scandium zinc aluminum oxide (ScZnAlO4) (R3m) by PBEsol -> average volume per atom 11 A^3/atom
molybdenum phosphide (MoP) (P63/mmc) by PET-OMat-S (machine-learned potential) -> average volume per atom 15 A^3/atom; vs expt.: MoP (P-6m2): volume 14.35 Å³/atom (diffraction)
α-ThSi2-type LaSi2 (I41/amd) by HISS -> average volume per atom 22 A^3/atom
TiRu2In intermetallic (Fm-3m) by r2SCAN -> average volume per atom 15 A^3/atom
gold aluminum sulfide (AuAlS2) (Pccm) by optB88-vdW -> average volume per atom 23 A^3/atom
TiBC (P63/mmc) by r2SCAN+D3(BJ)-ATM -> average volume per atom 8 A^3/atom
sodium gold tin telluride (NaAu3SnTe4) (P-43m) by PBEsol -> average volume per atom 31 A^3/atom
Au3Ag intermetallic (P-6m2) by HISS -> average volume per atom 18 A^3/atom
ZrGeO4 (I-4m2) by r2SCAN -> average volume per atom 12 A^3/atom; vs expt.: ZrGeO4 (I41/a): volume 10.41 Å³/atom (diffraction)
Ti3Pt4 intermetallic (I4/mmm), +0.8% uniaxial strain along [100] by PBEsol -> average volume per atom 16 A^3/atom
chromium aluminum boride (Cr2AlB) (P63/mmc) by r2SCAN -> average volume per atom 11 A^3/atom
Ga2AlP2As (I-4m2), at 3 GPa by GFN1-xTB (tight binding) -> average volume per atom 22 A^3/atom
cesium beryllium phosphide (Cs4BeP2) (R-3m) by MACE-MPA-0 (machine-learned potential) -> average volume per atom 40 A^3/atom
magnesium zinc oxide (MgZnO2) (P4/mmm), +1% uniaxial strain along [110] by rigid-ion Morse (force field) -> average volume per atom 9 A^3/atom
TiMoGeC3 (P3m1) by r2SCAN -> average volume per atom 13 A^3/atom
copper niobium antimonide (CuNb2Sb3) (P-4m2), +1.5% uniaxial strain along [001] by rev-vdW-DF2 -> average volume per atom 20 A^3/atom
LuAlBr4Cl2 (C2) by r2SCAN+D3(BJ)-ATM+SOC -> average volume per atom 29 A^3/atom
HfSiGe2O8 (C2/m) by AM05 -> average volume per atom 10 A^3/atom
MgAg2Al2 intermetallic (C2/m), at 1.5 GPa by PBEsol -> average volume per atom 17 A^3/atom
tin tantalum niobium oxide (SnTaNbO6) (Cm), +1% biaxial strain in the (001) plane by LDA -> average volume per atom 14 A^3/atom
TiRuZnSn (I-4m2) by PBEsol -> average volume per atom 16 A^3/atom
CaAs2O6 (P-31m) by PBEsol -> average volume per atom 12 A^3/atom
Mg3HgS4 (P-43m), at 4 GPa by PBEsol+D3(BJ) -> average volume per atom 22 A^3/atom
TaVSiC3 (P3m1) by PBEsol -> average volume per atom 12 A^3/atom